Calculated properties

[HSE06] Li₄VO₄F [P1̄]: calculated direct gap E_g^dir = 5.70 eV
[HSE06] RbAlSb2 [P-421m]: calculated direct gap E_g^dir = 1.97 eV
[HSE06] PbIn₆I₁₀ [P3̄1c]: calculated direct gap E_g^dir = 1.57 eV
[HSE06] Ba3Ta2O8 [R-3m]: calculated direct gap E_g^dir = 6.11 eV
[HSE06] HgZn4S5 [I-4]: calculated direct gap E_g^dir = 2.62 eV
[HSE06] Bi₂AlTe₂Br₅ [P1̄]: calculated direct gap E_g^dir = 1.97 eV
[r2SCAN+U] NbVF₆ [I4/mmm]: calculated direct gap E_g^dir = 0.62 eV
[HSE06] LiTlBeF₄ [P6₃]: calculated direct gap E_g^dir = 6.58 eV, ρ = 4.72 g/cm^3, formation energy ΔE_cp relative to the most competing phases = -9 meV/atom
[r2SCAN+rVV10] Te₂Br [Cm]: calculated direct gap E_g^dir = 0.82 eV
[HSE06] KFeO₂ [P3₁21]: calculated direct gap E_g^dir = 4.48 eV, ρ = 3.30 g/cm^3
[HSE06] SrN₂ [I4/mmm]: calculated direct gap E_g^dir = 1.70 eV
[HSE06] Li₂ZnSiS₄ [Pc]: calculated direct gap E_g^dir = 4.68 eV
[HSE06] TlBiF₆ [R3̄]: calculated direct gap E_g^dir = 4.50 eV
[r2SCAN] AgTaB₂O₆ [Pmn2₁]: calculated direct gap E_g^dir = 3.32 eV
[HSE06] Ge₂SeS [P2₁/m]: calculated direct gap E_g^dir = 1.57 eV; vs expt.: Ge2SeS (alloy, Pnma): smallest direct gap = 1.38 eV (polarised absorption and photoreflectance)
[r2SCAN+rVV10] FeGa₄N₅ [C2]: calculated direct gap E_g^dir = 2.00 eV
[HSE06] NiF3 [R-3]: calculated direct gap E_g^dir = 3.00 eV, ρ = 4.29 g/cm^3
[PBE] BiSCl [Pnma]: calculated direct gap E_g^dir = 1.86 eV; vs expt.: band gap = 1.9 eV (powder)
[HSE06] NiMnI₂ [R3m]: calculated direct gap E_g^dir = 2.01 eV
[HSE06] Pb2ZnWO6 [Cm]: calculated direct gap E_g^dir = 4.02 eV
[HSE06] Rb2CoO3 [Cmcm]: calculated direct gap E_g^dir = 3.10 eV, ρ = 3.82 g/cm^3
[HSE06] LiCaP [Pnma]: calculated direct gap E_g^dir = 2.03 eV
[PBE] Na₂ZrSe₃ [C2/m]: calculated direct gap E_g^dir = 1.52 eV
[HSE06] Au₂P₇ [C2/m]: calculated direct gap E_g^dir = 1.27 eV